DFT results

DFT (PBEsol) predicts that Zn substituting for Si (site 3 of 3) in orthorhombic Ca₂RhPt₃Si₄ (C222, No. 21) (1/12 substitution) has a substitution energy of 1.1 eV.
HSE06 hybrid DFT predicts that Pd substituting for Ta in M-yttrium tantalate (1/4 substitution) has a theoretical widest gap near the Fermi level of 1.655 eV, a theoretical gap between filled and empty levels of 1.163 eV, a net spin moment of the cell of 1 μB and a largest spin moment on one atom of 0.298 μB. As measured, undoped YTaO4 (C2/c) has an optical gap of 5.0 eV (single crystal, absorption edge from Tauc plots of polarized transmittance).
PET-OMat-S (machine-learned potential) gives Rb2HgGeSe4 (I-42m) a bulk modulus of 17 GPa.
DFT (PBEsol) gives Lu substituting for Nb in beta-diniobium carbide (1/18 substitution) a substitution energy of 1.1 eV.
HSE06 hybrid DFT gives Mn3AlB4 (Pmmm) a density of states within about 0.4 eV of the Fermi level of 0.284 states/eV per atom, a spin polarisation near the Fermi level of -45.92 % and a largest spin moment on one atom of 2.718 μB.
r2SCAN meta-GGA predicts that a neutral vacancy on the Zn sublattice (site 2 of 5) in monoclinic CdZn₅O₆ (Cm, No. 8) (calculated in a cell of 24 atoms) has a net spin moment of the cell of 1.981 μB and a largest spin moment on one atom of 0.376 μB.
DFT (PBEsol) gives the (11-20) surface of TaMoN2 (P-6m2) (5.7 Å film) a work function of 3.8 eV.
r2SCAN+rVV10 predicts that orthorhombic chromium pentafluoride (Pbcm, No. 57) has an energy of formation of -2.4 eV/atom. In the lab, CrF5 (Pbcm) shows a formation enthalpy of -1244 kJ/mol (give or take 0.021, at 298 K, from gas-phase and heterogeneous equilibria).